First-principles data

* CsGeF3 [R3m], compare: mixture: GGA-PBEsol volume calculated with the PBEsol functional 20.69 Å^3/atom, formation energy calculated with the PBEsol functional -2.451 eV/atom
* La2Be2TiO7 [P-421m], compare: mixture: GGA-PBEsol volume calculated with the PBEsol functional 12.21 Å^3/atom, formation energy calculated with the PBEsol functional -3.212 eV/atom
* LiRhSiO4 [Imma], compare: mixture: GGA-PBEsol volume calculated with the PBEsol functional 9.62 Å^3/atom, formation energy calculated with the PBEsol functional -1.991 eV/atom
* I-Cu2WS4 [I-42m], compare: mixture: GGA-PBEsol volume calculated with the PBEsol functional 21.22 Å^3/atom, formation energy calculated with the PBEsol functional -0.449 eV/atom
* Rb2MoSe4 [Pnma], compare: mixture: GGA-PBEsol volume calculated with the PBEsol functional 32.13 Å^3/atom, formation energy calculated with the PBEsol functional -0.781 eV/atom
* C15 LaPt2 [Fd-3m], compare: elements: GGA-PBEsol volume calculated with the PBEsol functional 19.39 Å^3/atom, formation energy calculated with the PBEsol functional -1.072 eV/atom [lab value: volume 19.43 Å³/atom (diffraction)]
* ZrPtSi [Pnma], compare: mixture: GGA-PBEsol volume calculated with the PBEsol functional 16.06 Å^3/atom, formation energy calculated with the PBEsol functional -1.241 eV/atom [lab value: volume 16.17 Å³/atom (295 K, diffraction)]
* CaCuAs [P6_3/mmc], compare: mixture: GGA-PBEsol volume calculated with the PBEsol functional 19.30 Å^3/atom, formation energy calculated with the PBEsol functional -0.828 eV/atom